[DFT-r2SCAN] rock-salt BP: bulk modulus = 160 GPa; vs expt.: BP (zinc blende, F-43m): bulk modulus = 173 GPa (elastic measurements)
[DFT-r2SCAN] (100) NiK2H5 surface [P4/mmm, #123]: surface formation energy = 0.34 J/m^2
[DFT-r2SCAN] (110) HgNi2Tm6 surface [Immm, #71], without spin polarization: surface formation energy = 1.13 J/m^2
[r2SCAN+rVV10] NiCo8 [I4/mmm, #139]: shear elastic modulus = 106 GPa, modulus of elasticity = 273 GPa
[r2SCAN+DMFT at 600 K, paramagnetic] MoTaN [P4/nmm, #129]: DMFT mass enhancement 1/Z = 1.04, PM-state E_gap (DMFT) = 0.0 eV
[the RPA on a reaction (on r2SCAN's orbitals)] chalcopyrite AgGaSe2 [I-42d]: RPA energy of the decomposition reaction yielding solid selenium = 0.80 eV per Se atom
[DFT-r2SCAN] BeCa2N2 [I4/mmm, #139]: formation energy = -1.15 eV atom⁻¹
[r2SCAN+rVV10] TcLiO4 [P21/c, #14]: formation energy = -1.80 eV atom⁻¹
[r2SCAN+rVV10] L10 GaTi: formation energy = -0.55 eV atom⁻¹
[DFT-r2SCAN] CsAlO2 [Fd-3m], (111) surface: ionization energy = 2.96 eV
[DFT-r2SCAN] Al5NbTi2 [I4/mmm, #139]: bulk modulus = 127 GPa
[DFT-r2SCAN] CaCo5P3 [Cmcm], (001) surface: surface formation energy = 1.71 J/m^2
[r2SCAN+rVV10] VFeTe3 [P21/m, #11]: shear elastic modulus = 18 GPa, modulus of elasticity = 44 GPa
[DFT-HSE06] Sr4FeIrO8 [Cmmm]: theoretical lowest direct bandgap = 0.92 eV
[DFT-r2SCAN] (111) CuAl2-type NiTa2 surface, without spin polarization: electron work function = 4.23 eV
[DFT-r2SCAN] (113) Cd4PtPd15 surface [P4/mmm, #123]: surface formation energy = 1.46 J/m^2